* CdGaAsSe in R3m, #160: DFT (PBEsol) (remark: doubtful: the gap is so narrow that the bands may be crossed or inverted) calculated E$_{g}$ (direct) 0.135 eV
* ZnAl2Se4 in I-42m, +2% biaxial strain in the (110) plane, other dimensions held: HISS calculated E$_{g}$ (direct) 3.334 eV, strain energy 6.751 meV/atom, average in-plane stress (σ$_{xx}$ + σ$_{yy}$)/2 (tensile > 0) 2.171 GPa [experiment: unstrained ZnAl2Se4 (I-4): band gap 3.5 eV (single crystal, 298 K)]
* ordered Cd$_{0.25}$Zn$_{0.75}$O in P$\bar{4}$m2, #115, +1% uniaxial strain along [001]: HSE06 hybrid DFT calculated E$_{g}$ (direct) 1.808 eV, strain energy 0.224 meV/atom, uniaxial normal stress (compression negative) 0.571 GPa [experiment: Cd0.25Zn0.75O (alloy, P63mc): band gap 2.46 eV (film, near-band-edge luminescence)]
* ordered Ge$_{0.75}$Si$_{0.25}$ in R3m, #160, +2% biaxial strain in the (0001) plane, other dimensions held: r2SCAN meta-GGA calculated E$_{g}$ (direct) 0.328 eV
* wurtzite CdS in P63mc, -1.5% uniaxial strain along [1-100]: HSE06 hybrid DFT calculated E$_{g}$ (direct) 2.144 eV, strain energy 0.954 meV/atom, uniaxial normal stress (compression negative) -0.773 GPa [experiment: unstrained CdS (P63mc): band gap 2.42 eV]
* Pb$_{3}$S$_{2}$Se in C2/c, #15: HSE06 hybrid DFT calculated E$_{g}$ (direct) 0.875 eV
* LiNbRhGa in F$\bar{4}$3m, #216: DFT (PBEsol) calculated E$_{g}$ (direct) 1.034 eV
* BeZn$_{4}$Se$_{3}$Te$_{2}$ in Imm2, #44, -0.5% uniaxial strain along [010]: HSE06 hybrid DFT calculated E$_{g}$ (direct) 2.259 eV
* Sn2PbSiO8 in Imm2: HSE06 hybrid DFT calculated E$_{g}$ (direct) 2.205 eV, hole conductivity effective mass (directional harmonic mean) 1.493 m0
* InAl$_{2}$P$_{3}$ in Imm2, #44, +1.2% biaxial strain in the (001) plane: PBEsol+D3 calculated E$_{g}$ (direct) 1.569 eV
* GeC in R3m, #160: LAK calculated E$_{g}$ (direct) 3.688 eV
* YGaCO in R$\bar{3}$m, #166: r2SCAN meta-GGA calculated E$_{g}$ (direct) 2.067 eV
* MgCd$_{2}$Hg$_{2}$Se$_{5}$ in I$\bar{4}$m2, #119, -3.6% uniaxial strain along [110]: vdW-DF (remark: doubtful: the gap is so narrow that the bands may be crossed or inverted) calculated E$_{g}$ (direct) 0.060 eV
* MgGeN2 in I-42d, at 3 GPa: v2-sregTM calculated E$_{g}$ (direct) 2.980 eV [experiment: MgGeN2 (Pna21): band gap 4.28 eV (film, optical transmittance)]
* B$_{3}$As$_{2}$Sb in P3m1, #156, -2.25% biaxial strain in the (10-10) plane: HSE06 hybrid DFT calculated E$_{g}$ (direct) 2.149 eV
* AsSBr in P$\bar{1}$, #2: DD-r²SCANH calculated E$_{g}$ (direct) 2.304 eV